Within PBE+D3(BJ), a free-standing 2D crystal of β-InSe (2-layer slab) is found to have an ionization energy of 5.66 eV. Within PBE, a Cd$_{4}$As$_{2}$S(11$\bar{2}$0) slab (P3m1) (film thickness 11.1 Å) is found to have an ionization energy of 4.87 eV. Within PBEsol, the (010) surface of SnGeTe2 (Cm) (6.4 Å film) is found to have an ionization energy of 4.54 eV. a rutile MgF$_{2}$(001) slab (film thickness 13.7 Å) was studied in r2SCAN, where its ionization energy equals 8.27 eV. an alpha-Al$_{2}$O$_{3}$(0001) slab (film thickness 8.7 Å) was studied in PBEsol, where its ionization energy equals 6.56 eV. an Al$_{4}$GeO$_{8}$(001) slab (C2/m) (film thickness 22.8 Å) was studied in HSE06@PBE, where its ionization energy equals 7.94 eV. a GeSi$_{2}$(11$\bar{2}$0) slab (P3m1) (7.8 Å thick hydrogen-passivated film) was studied in PBE, where its ionization energy equals 4.65 eV. a zinc-blende InP(110) slab (film thickness 8.3 Å) was studied in PBEsol, where its ionization energy equals 5.23 eV. In experiments on it, the ionisation energy is 5.69 eV (zincblende, (110) face, 300 K, photoemission). Within PBE+D3, a neutral vacant selenium site (Va$_{\mathrm{Se}}$) (next to 1 Bi and 5 Sb) in a sheet of BiSb$_{3}$Se$_{2}$Te$_{4}$ (simulation box of 20 atoms) is found to have an ionization energy of 4.43 eV. Within r2SCAN, the (0001) surface of β-Sn3N4 (P63/m) (6.9 Å film) is found to have an ionization energy of 5.39 eV. Measurements on Sn3N4 (Fd-3m) find an ionisation energy of 5.9 eV (film). a GeSiO$_{4}$(110) slab (C222$_{1}$) (film thickness 15.0 Å) was studied in LDA, where its ionization energy equals 8.46 eV. Within HSE06@PBE, a trirutile-type MgTa$_{2}$O$_{6}$(001) slab (film thickness 4.6 Å) is found to have an ionization energy of 8.60 eV. a 9R-ZnS(11$\bar{2}$0) slab (film thickness 7.5 Å) was studied in LDA, where its ionization energy equals 6.30 eV. Measurements on ZnS (phase not stated) find an ionisation energy of 7.5 eV. Within PBE, a (11-20) film of AlBN2 (about 9 Å thick ({110} on the underlying cubic axes)) is found to have an ionization energy of 5.04 eV. The (100) surface of Ag2HgSiTe4 (I-42m) (15.7 Å film) was studied in PBEsol, where its ionization energy equals 5.39 eV. an InSb-I(110) slab (film thickness 13.9 Å) was studied in revTPSS, where its ionization energy equals 4.54 eV. Experimentally, the (110) surface of InSb (F-43m) has an ionisation energy of 4.77 eV (single crystal, (110) face, photoelectric threshold). Within PBE+D3(BJ), a free-standing 2D crystal of WSeS (P$\bar{3}$m1) (5-layer slab) (remark: doubtful) is found to have an ionization energy of 4.41 eV. The (11-20) surface of TiSiC2 (P63mc) (4.8 Å film) was studied in PBE, where its ionization energy equals 4.18 eV. Within HSE06@PBE, a (110)-oriented film of GaAlN$_{2}$ (~10 Å thick ({100} of the parent cubic lattice), outermost Al replaced by Y) is found to have an ionization energy of 5.59 eV. Within PBE, a Ga$_{4}$AlAs$_{5}$(100) slab (I$\bar{4}$) (film thickness 9.0 Å) is found to have an ionization energy of 4.87 eV. Within TPSS, a free-standing 2D crystal of BN (Fmm2) (2-layer slab) is found to have an ionization energy of 5.71 eV. an Al$_{3}$As$_{2}$Sb(100) slab (Imm2) (film thickness 6.2 Å) was studied in HSE06, where its ionization energy equals 5.65 eV. Within HSE06, an InBr(010) slab (Cmcm) (film thickness 18.1 Å) is found to have an ionization energy of 4.46 eV. Within PBE0@PBE, a free-standing 2D crystal of SnGeSeS is found to have an ionization energy of 5.31 eV. Within PBEsol, an In$_{6}$P$_{5}$As(010) slab (Cm) (film thickness 12.5 Å) is found to have an ionization energy of 5.12 eV. A free-standing 2D crystal of GaTe was studied in PBEsol, where its ionization energy equals 5.32 eV. Within PBE0@PBE, a CdZnSSe(11$\bar{2}$0) slab (P3m1) (film thickness 6.2 Å) is found to have an ionization energy of 7.06 eV. The (10-10) surface of wurtzite GeC (P63mc) (8.4 Å film, hydrogen-capped) was studied in PBE+D3(BJ), where its ionization energy equals 4.46 eV. Within AM05, a Si-XII(11$\bar{2}$0) slab (11.8 Å thick hydrogen-passivated film) is found to have an ionization energy of 4.43 eV. Within HSE06@PBE, a free-standing 2D crystal of Ge$_{2}$Sb$_{2}$Se$_{5}$ (P$\bar{3}$m1) (1 monolayer) is found to have an ionization energy of 5.39 eV. a 3C-SiC(110) slab (F$\bar{4}$3m) (9.2 Å thick hydrogen-passivated film) was studied in SCAN, where its ionization energy equals 5.27 eV. Within PBE, a Ba$_{2}$LaNbO$_{6}$(010) slab (C2/m) (film thickness 12.3 Å) is found to have an ionization energy of 4.95 eV.